First-principles data

Q: What does r²SCAN give for IrY4Te3 (No. 65)?
A: The unit cell dimension a is 8.851 Å, the lattice constant b is 12.30 Å and the lattice parameter c is 4.215 Å.

Q: What does HSE give for AgHg2AlTe4 (I-42m)?
A: The unit cell dimension a is 6.472 Å, the lattice parameter c is 12.62 Å, the density ρ is 6.576 g/cc, the average nearest-neighbor distance is 2.708 Å and the average distance from Hg to its 4 nearest neighbors is 2.839 Å.

Task: estimate the r²SCAN result for Al3BP3As (No. 25).
Answer: unit cell dimension a 3.709 Å, lattice constant b 7.521 Å and lattice parameter c 5.343 Å

Task: estimate the r²SCAN result for NiCu3Te4 (No. 215).
Answer: unit cell dimension a 5.772 Å

When Sn (white tin, I41/amd) is measured, the density is 7.3 g/cm³ (293 K).
Task: estimate the r²SCAN result for hcp Sn (P63/mmc).
Answer: unit cell dimension a 3.404 Å, lattice parameter c 5.384 Å, density ρ 7.298 g/cc, average nearest-neighbor distance 3.333 Å and shortest interatomic distance d_min 3.333 Å

Task: estimate the r²SCAN result for O_N (next to 3 Nb and 3 V) in V2Nb3N5 (No. 187) (site fraction 1/20).
Answer: unit cell dimension a 2.878 Å, lattice parameter c 13.93 Å, average nearest-neighbor distance at the 6-coordinate dopant site 2.185 Å and volumetric strain based on volume per atom 0.129 %

Measurements on PuB2C (R-3m) find a = 6.509, c = 10.818 Å (ThB2C-type rhombohedral, single crystal, 295 K, hexagonal setting, single-crystal X-ray diffraction).
Q: What does GGA-PBEsol give for PuB2C (No. 166)?
A: The unit cell dimension a is 6.528 Å, the lattice parameter c is 10.61 Å, the density ρ is 10.60 g/cc, the average nearest-neighbor distance is 1.735 Å and the average distance from Pu to its 6 nearest neighbors is 2.564 Å.

Q: What does r²SCAN give for Pb_Ag in AlAg2Y3 (No. 123) (site fraction 1/8)?
A: The unit cell dimension a is 3.626 Å, the lattice parameter c is 11.01 Å, the average nearest-neighbor distance at the 8-coordinate dopant site is 3.220 Å and the volumetric strain based on volume per atom is 1.625 %.

Q: What does r²SCAN give for a vanadium substitutional on titanium (next to 2 As and 10 Ti) in Ti3As (No. 82) (site fraction 1/24)?
A: The unit cell dimension a is 10.13 Å, the lattice parameter c is 5.064 Å, the average nearest-neighbor distance at the 12-coordinate dopant site is 2.906 Å and the volumetric strain based on volume per atom is -0.726 %.

Task: estimate the r²SCAN result for N substituting for Se in AgIn5S4Se4 (P-42m) (1 in 8).
Answer: unit cell dimension a 5.689 Å, lattice parameter c 11.65 Å, average nearest-neighbor distance at the 3-coordinate dopant site 2.134 Å and volumetric strain based on volume per atom -2.377 %

Task: estimate the r²SCAN+D3(BJ) result for ordered SnS1.5Te0.5 (No. 156).
Answer: unit cell dimension a 3.753 Å and lattice parameter c 24.86 Å

In experiments on K4BeAs2 (R-3m), a = 5.681, c = 25.8 Å (diffraction).
Q: What does r²SCAN give for K4BeAs2 (R-3m)?
A: The unit cell dimension a is 5.674 Å and the lattice parameter c is 25.87 Å.

Task: estimate the r²SCAN result for Zn4Ir2Ca (No. 139).
Answer: unit cell dimension a 6.339 Å and lattice parameter c 5.439 Å

In experiments on Tl2Li5 (R-3m), a = 4.716, c = 20.399 Å (diffraction).
Q: What does r²SCAN give for Tl2Li5 (No. 166)?
A: The unit cell dimension a is 4.678 Å and the lattice parameter c is 20.28 Å.

Q: What does r²SCAN give for PbMgKCs (No. 40)?
A: The unit cell dimension a is 6.792 Å, the lattice constant b is 9.066 Å and the lattice parameter c is 11.69 Å.

Task: estimate the r²SCAN result for InScMgS4 (No. 74).
Answer: unit cell dimension a 7.535 Å, lattice constant b 7.569 Å and lattice parameter c 10.72 Å